crystal; space group; system; lab value; method; volume [Å³/atom]
Ba3In2Sn2Cl2; P63/mmc; -; -; r2SCAN+rVV10; 33.5
AlTcSi23O47; P1; -; -; r2SCAN; 12.9
AcGaO3; Pm-3m; -; -; r2SCAN; 12.3
Cr16H; P-4m2; NSP calculation; -; r2SCAN; 10.8
Fe2O3; Pbca; -; Fe2O3 (R-3c): volume 10.06 Å³/atom (diffraction); r2SCAN; 9.8
AlV(P2O7)2; P21; -; -; PBE0; 12.2
Cs2TcO3F3; P63mc; -; -; r2SCAN+rVV10; 18.9
Ba4Ti11O26; P1; -; -; r2SCAN; 13.0
Cu14MgO16; P-1; -; -; r2SCAN+U+rVV10; 10.1
ZnAlIO6; P-31c; -; -; r2SCAN; 10.5
Nb9O; Im-3m; -; -; r2SCAN; 16.9
CuAl2VN4; I-4; -; -; r2SCAN; 10.6